Computed values

CsLiMnO3 (Cmcm) by PBE+U => magnetic moment 0.00 μB/atom
SrHgPBr (Pmm2) by PBE => a 4.540 Å, lattice parameter b 6.103 Å, cell length c 4.609 Å, density ρ 5.190 g/cm3, mean nearest-neighbor separation 2.801 Å
WTe2, sheet, biaxially strained in plane by +1.5% by PBEsol => E_vac − EF 4.53 eV
Ag2V3S6Te (P-62m) by PBEsol => cell volume per atom 16.9 Å^3/atom [observed: volume 17.74 Å³/atom (293 K, diffraction)]
Cd2PCl, sheet by PBE (remark: doubtful: the gap is so narrow that the bands may be crossed or inverted) => theoretical energy band gap 0.03 eV
ordered WS0.75Se1.25 (P3m1) by GFN1-xTB (tight binding) => theoretical direct band gap 1.553 eV
ordered Ge0.6Si0.4 (R-3m), (0001)-plane biaxial strain: +2.4% by r²SCAN => theoretical direct band gap 0.460 eV
cubic GeTe (Fm-3m), (001)-plane biaxial strain: +3% by PBE => cell volume per atom 29.3 Å^3/atom [observed: unstrained GeTe (Fm-3m): volume 27.16 Å³/atom (diffraction)]
TiSi3O8 (Immm) by PBEsol => hole effective mass (harmonic mean over directions) 1.433 m0
CuCoNi2 (F-43m) by r²SCAN => density of states N(E) averaged over approximately EF ± 0.2 eV 0.820 states/eV per atom, Fermi velocity averaged over the Fermi surface 2.966 10⁵ m/s, spin polarisation of the electronic states near the Fermi level -63.67 %, maximum spin magnetic moment on a single atom 1.965 μB
Fe4Ni (R-3m) by PBE => formation energy 0.03 eV per atom
LaGeSn (I-4m2) by LDA => cell volume per atom 25.8 Å^3/atom